Simulation summary

rhombohedral CsHf2P3O12 in R-3c, #167; DFT (r2SCAN); average volume per atom: 14.7 Å³/atom
tetragonal Zr3ScSb2 in P4mm, #99; DFT (r2SCAN); net spin moment: 0.00 μB per atom
cubic Re2VTi (221) in Fm-3m, #225; DFT (r2SCAN); work function: 4.18 eV
cubic Ta3Hf3N in Fd-3m, #227; DFT (r2SCAN); net spin moment: 0.00 μB per atom
tetragonal Sc2BiO2 (001) in I4/mmm, #139; DFT-PBEsol; work function: 5.17 eV
Nb2Ga3Al3 in P-4m2, (113) surface; DFT (r2SCAN); work function: 4.24 eV
K16SnSi7Se8S16 in Cm; r2SCAN+rVV10; E_f: -1.23 eV/atom
tetragonal GaZn2CuS4 in I-4, #82; hybrid DFT (HSE06); average volume per atom: 19.4 Å³/atom; vs measured: GaZn2CuS4 (I-42m): volume 19.03 Å³/atom (299 K, diffraction)
triclinic Sn7Fe8La8Ca8GeO48 in P1, #1; r2SCAN+U; theoretical VBM–CBM gap: 2.74 eV
triclinic RuBiO5 in P1, #1; r2SCAN+rVV10; exfoliation energy: 16.46 meV/Å^2
LaBO3 in Pnma; an optimally tuned hybrid with spin-orbit coupling; theoretical VBM–CBM gap: 7.92 eV
Ti63Fe in Fmm2; DFT (r2SCAN) (remark: the magnetic order is undecided); maximum atomic magnetic moment μ_max: 3.02 μ_B; magnetization: 0.00 T; absolute spin polarisation at the Fermi level: 0.00 %; energy by which FM order is favored over the best competing order: -1 meV per magnetic atom